Within r2SCAN meta-GGA, ScTi$_{2}$ZnN (space group P4/mmm, No. 123) is found to have a volume of 14.7 Å³/atom. Y$_{3}$Mg$_{3}$Au$_{2}$Zn (space group P$\bar{6}$2m, No. 189) was studied in r2SCAN meta-GGA, where its volume equals 22.6 Å³/atom. AgBiSn$_{2}$Se$_{4}$ (space group P2/m, No. 10) was studied in r2SCAN+rVV10, where its volume equals 25.6 Å³/atom. Within r2SCAN meta-GGA, CaInGa6 (space group Pmm2) is found to have a volume of 20.6 Å³/atom. Within r2SCAN+rVV10, KLi$_{2}$AcSb$_{2}$ (space group P$\bar{3}$m1, No. 164) is found to have a volume of 29.9 Å³/atom. KLi$_{3}$Ca$_{4}$Cl$_{12}$ (space group Im$\bar{3}$, No. 204) was studied in r2SCAN+rVV10, where its volume equals 24.9 Å³/atom. Within r2SCAN meta-GGA, BaMgPt$_{2}$Ga$_{2}$ (space group P$\bar{3}$m1, No. 164) is found to have a volume of 21.5 Å³/atom. Within r2SCAN+rVV10, NaTl3In2Cl6 (space group C2/m) is found to have a volume of 28.9 Å³/atom. Experimentally, SrZn13 (Fm-3c) has a volume of 16.37 Å³/atom (diffraction). SrZn13 (space group Fm-3c) was studied in r2SCAN meta-GGA, where its volume equals 15.8 Å³/atom. Nb4InC2N (space group P-6m2) was studied in r2SCAN meta-GGA, where its volume equals 13.5 Å³/atom. Within r2SCAN meta-GGA, InTa$_{5}$S$_{8}$ (space group C2/m, No. 12) is found to have a volume of 18.9 Å³/atom. La$_{2}$AuInTe$_{5}$ (space group Cmc2$_{1}$, No. 36) was studied in r2SCAN+rVV10, where its volume equals 32.0 Å³/atom.